First-principles data

When ZrPtCo2Si4 (space group Pm) (under 8 GPa pressure) is calculated with DFT-PBEsol, the calculated energy gap is 0.00 eV.

When YScTi2O6 (space group P21/c) is calculated with MACE-MPA-0 (machine-learned potential), the volume per atom is 12.0 Å³/atom.

We ran DFT-PBEsol on B2 CoAl (space group Pm-3m) (on the lattice of CoFe) and found that its elastic tensor component C44 is 163.8 GPa, its maximum local spin moment is 0.000 μ_B, its shear sound speed (polycrystalline) is 4.551 km/s and its θD from elastic constants is 676.5 K. Measurements on unstrained CoAl (Pm-3m) find a Debye temperature of 630 K (calorimetric, adiabatic low-temperature calorimetry).

We ran PET-OMAD-S (machine-learned potential) on Pb3SSe2 (space group Immm) and found that its volume per atom is 27.5 Å³/atom.

When ordered MgSe0.8Te0.2 (space group Imm2) is calculated with DFT-HSE06, the calculated energy gap is 2.86 eV.

When KInF4 (space group I-4m2) (cell parameters taken from KGaF4) is calculated with revPBE, the calculated direct band gap is 4.189 eV.

We ran r2SCAN+rVV10 on WMoS3Se (space group Cm) (remark: doubtful) and found that its me* is 0.63 m_0.

We ran DFT-PBE on ordered PbS0.2Te0.8 (space group I4/mmm) (+1.5% (001) biaxial strain, out-of-plane dimension fixed) and found that its mean NN distance is 3.154 Å, its minimum first-shell coordination distance d_min of Pb is 2.979 Å and its maximum first-shell bond length around lead is 3.395 Å.

When Sr2N (space group R-3m) is calculated with DFT-r2SCAN, the calculated energy gap is 0.00 eV.

We ran DFT-PBE on HfNb (space group R-3m) (on the lattice of TiNb) and found that its mean NN distance is 2.937 Å and its mean bond length between the Hf site and its 12 nearest neighbours is 2.941 Å.

When VHI (space group P63/mmc) (under 4 GPa pressure) is calculated with DFT (LDA), the density of states within about 0.2 eV of the Fermi energy is 1.111 states/eV per atom, the spin polarization near the Fermi level is 99.98 % and the maximum local spin moment is 2.508 μ_B.

We ran MACE-MPA-0 (machine-learned potential) on GaInAsSb (space group Pmm2) and found that its formation enthalpy is -0.19 eV per atom.

We ran DFT-PBEsol on In3Al2P3As2 (space group Cm) (+1.5% biaxial strain in the (001) plane) and found that its me* is 0.07 m_0.

We ran DFT-PBE on rock-salt YN (space group Fm-3m) and found that its volume per atom is 14.8 Å³/atom. In experiments on it, the volume is 14.65 Å³/atom (diffraction).

When Au6CdZrSe6 (space group R3) (-0.75% biaxial strain in the (0001) plane) is calculated with DFT-PBEsol, the unit-cell parameter a is 7.647 Å, the c-axis length is 19.84 Å, the density is 9.219 g/cm3, the mean NN distance is 2.536 Å, the minimum first-shell coordination distance d_min of Cd is 2.611 Å and the maximum first-shell bond length around cadmium is 2.611 Å.

When Tl2Ba2CuO6 (space group I4/mmm) (ε = -1.5% along [001], all other strain components zero) is calculated with DFT-PBEsol, the density of states within about 0.4 eV of the Fermi energy is 0.125 states/eV per atom and the E_strain is 1.912 meV atom⁻¹.

When Si2As2O (space group Cmc21) is calculated with DFT-PBEsol, the volume per atom is 19.7 Å³/atom.

When L21 ScAg2In is calculated with revTPSS, the density of states within about 0.2 eV of the Fermi energy is 0.376 states/eV per atom and the average electron speed at the Fermi level is 6.255 10⁵ m/s.

We ran DFT-PBE on BiVS4 (space group P-6m2) and found that its density of states within about 0.2 eV of the Fermi energy is 0.686 states/eV per atom, its spin polarization near the Fermi level is -19.04 % and its maximum local spin moment is 0.840 μ_B.

We ran DFT-PBE on SnSi4C5 (space group P3m1) (-3.6% biaxial strain in the (0001) plane, other dimensions held) and found that its mean NN distance is 1.886 Å, its minimum first-shell coordination distance d_min of Sn is 2.032 Å and its maximum first-shell bond length around tin is 2.177 Å.

When CoAgCu2 (space group Pmm2) ([001] axis strained uniaxially by +1.6%) is calculated with DFT-PBEsol, the volume per atom is 12.6 Å³/atom.

When Zn3SSe2 (space group P3m1) is calculated with GLLB-SC, the calculated energy gap is 2.28 eV.

When Cu2NF (space group P-4m2) is calculated with SevenNet-0 (machine-learned potential), the lowest zone-centre optic mode frequency (negative when imaginary) is -56.29 cm⁻¹.

We ran GFN1-xTB (tight binding) on PbSi2N4 (space group P21/m) and found that its directionally averaged hole effective mass (harmonic mean) is 1.343 m_0, its Voigt–Reuss–Hill shear modulus is 44.12 GPa, its aggregate Young's modulus Y (VRH) is 116.0 GPa, its isotropic Poisson ratio (VRH) is 0.314 and its longitudinal sound speed in the polycrystalline material is 5.432 km/s.

We ran GFN1-xTB (tight binding) on GeSi5 (space group Pmma) (ε = -2.4% along [010], all other strain components zero) (remark: doubtful: the gap is so narrow that the bands may be inverted) and found that its directionally averaged hole effective mass (harmonic mean) is 0.279 m_0.

When NbN (space group P63mc) is calculated with DFT-PBE, the density is 6.704 g/cm3, the mean NN distance is 1.984 Å, the unit-cell parameter a is 3.189 Å, the c-axis length is 6.013 Å and the minimum pair distance r_min around Nb sites is 1.984 Å. When NbN (δ, cubic, Fm-3m) is measured, the density is 8.3 g/cm³.

When Cr2Ge2O7 (space group C2/m) is calculated with PBE+U, the formation enthalpy is -2.14 eV per atom.

We ran r2SCAN+D3(BJ) on NbOCl3 (space group P42/mnm) (under 1.5 GPa pressure) and found that its volume per atom is 21.1 Å³/atom. In experiments on NbOCl3 (P42/mnm) at ambient pressure, the volume is 23.40 Å³/atom (diffraction).

When CdI2-type HfSe2 is calculated with PBE+D3(BJ) (remark: without LO-TO splitting), the highest Γ-point phonon frequency is 219 cm⁻¹.

We ran DFT-r2SCAN on ordered Ta0.8Nb0.2N (space group P-6m2) and found that its density of states within about 0.2 eV of the Fermi energy is 0.031 states/eV per atom.

When MgCdZn3S5 (space group R3m) is calculated with MACE-MPA-0+D3(BJ) (machine-learned potential) (remark: without LO-TO splitting), the highest Γ-point phonon frequency is 381 cm⁻¹.

When AlB5P6 (space group Amm2) (under 1.5 GPa pressure) is calculated with PBE+D3(BJ), the calculated energy gap is 0.00 eV.